DFT results

Calculations on BiCl3 in C2/m with r²SCAN yield a V/N of 33.5 Å³/atom. When BiCl3 (Pna21) is measured, the volume is 27.58 Å³/atom (diffraction).